According to DFT-PBE, orthorhombic Sn2Au2CuAg [Cmcm, #63] (-1.2% biaxial strain in the (001) plane) has a largest Sn–ligand distance in the first coordination shell of 3.071 Å and an out-of-plane strain normal to (001) of 1.303 %. According to rSCAN, rhombohedral Ge7Si3 [R3m, #160] (at 2 GPa) has a volume per atom of 22 Å^3/atom. According to DFT-PBE, rhombohedral PbB2SiO6 [R-3, #148] has a hole effective mass mh* harmonically averaged over directions of 1.574 m0. According to GFN1-xTB (tight binding), anatase TiO2 [I41/amd, #141] (-1% biaxial strain in the (110) plane) has an E_strained − E_unstrained of 1.412 meV/atom and an avg. in-plane stress (+ = tension) of -2.247 GPa. At the SCAN level, Pb2ZrSnO6 [Amm2] (-3% biaxial strain in the (100) plane, other dimensions held) shows a theoretical min. direct gap of 3.228 eV. According to DFT-PBEsol, Ag [Fm-3m] has an average DOS within approximately ±0.2 eV of the Fermi level of 0.262 states/eV per atom, a mean Fermi speed of 14.20 10⁵ m/s, a shear modulus (VRH average) of 36.13 GPa, a Young's modulus E in the Hill approximation of 98.45 GPa, an elastic constant C11 of 145.0 GPa and an elastic constant C12 of 106.5 GPa. Experimentally, it has a shear modulus of 29 GPa (polycrystal, cast block, average over directions, torsion), a Young's modulus of 80 GPa (bulk), a C11 of 122 GPa (cubic, single crystal, 298 K, adiabatic) and a C12 of 93.67 GPa (fcc, single crystal, 300 K). At the MACE-MPA-0 (machine-learned potential) level, monoclinic In4As3Sb [Cm, #8] shows a ΔHf of -0.2 eV/atom. According to GW (G0W0 from PBE), rhombohedral Sb2STe2 [R3m, #160] has a theoretical energy gap of 0.6 eV. At the DFT-PBEsol level, orthorhombic NiPdPtFe [Pmmm, #47] (-1.2% biaxial strain in the (100) plane) shows an a of 3.672 Å, a unit-cell parameter b of 3.743 Å, a lattice constant c of 3.763 Å, a volumetric mass density of 13.36 g/cc, a mean nearest-neighbour distance of 2.622 Å and a shortest Pd–neighbor distance in the first coordination shell of 2.622 Å. According to PBE+D3(BJ), SnPtS4 [P3m1] (-0.8% uniaxial strain along [11-20]) has an a of 3.605 Å, a lattice constant c of 10.95 Å, a volumetric mass density of 5.985 g/cc, a mean nearest-neighbour distance of 2.477 Å, a shortest S–neighbor distance in the first coordination shell of 2.394 Å and a largest S–ligand distance in the first coordination shell of 2.569 Å. At the optB88-vdW level, tetragonal Ta3Ti3C4N2 [P4mm, #99] shows an average DOS within approximately ±0.4 eV of the Fermi level of 0.364 states/eV per atom. According to SevenNet-0 (machine-learned potential), rhombohedral Sc2PbCeO6 [R32, #155] (remark: without LO-TO splitting) has a highest phonon wavenumber at q = 0 (without LO–TO splitting) of 653 cm⁻¹. According to HSE06@PBE, Cd4ZnSe5 [Imm2] has a theoretical energy gap of 1.4 eV. According to DFT-PBEsol, rhombohedral MnCdSe2 [R-3m, #166] (-1.2% biaxial strain in the (0001) plane) has a total magnetic moment per atom of 0.0 Bohr magnetons per atom. At the DFT-PBEsol level, orthorhombic ZnCdSeTe [Pmm2, #25] (-2.4% biaxial strain in the (100) plane) shows a volume per atom of 27 Å^3/atom. At the HSEsol level, trigonal In3PAs2 [P3m1, #156] shows a theoretical min. direct gap of 0.599 eV. Experiment gives In3PAs2 (alloy, F-43m) a band gap of 0.7 eV (0 K, transmission edge and photoluminescence). According to GW (G0W0 from PBE), In3P2As [Imm2] has a theoretical min. direct gap of 0.809 eV. At the PET-MAD-S 1.6 (machine-learned potential) level, rhombohedral Al2Zr5C3 [R-3m, #166] (+1.6% biaxial strain in the (11-20) plane) shows an E_strained − E_unstrained of 7.487 meV/atom and an avg. in-plane stress (+ = tension) of 4.445 GPa. At the WC level, rocksalt ZnO [Fm-3m, #225] (+1.6% biaxial strain in the (001) plane, other dimensions held) shows a hole effective mass mh* harmonically averaged over directions of 0.765 m0. When unstrained ZnO (wurtzite, P63mc) is measured, the hole mass is 0.59 m_e. According to DFT-PBEsol, orthorhombic NbBiLi2O6 [Amm2, #38] has a ΔHf of -1.7 eV/atom. At the DFT-PBE level, an atomically thin sheet of Mo3WS8 shows an electron band mass of 0.41 m0. At the PET-OMat-S (machine-learned potential) level, cubic TaKO3 (-3% uniaxial strain along [111]) shows an E_strained − E_unstrained of 9.325 meV/atom and a tension-positive uniaxial stress of -7.670 GPa. At the MACE-MPA-0 (machine-learned potential) level, Ba2AlTaO6 [P4/mmm] shows a bulk modulus B0 of 148 GPa. According to DFT (LDA), ZrGa2-type Al2Ti has a volume per atom of 15 Å^3/atom. When it is measured, the volume is 16.09 Å³/atom (diffraction).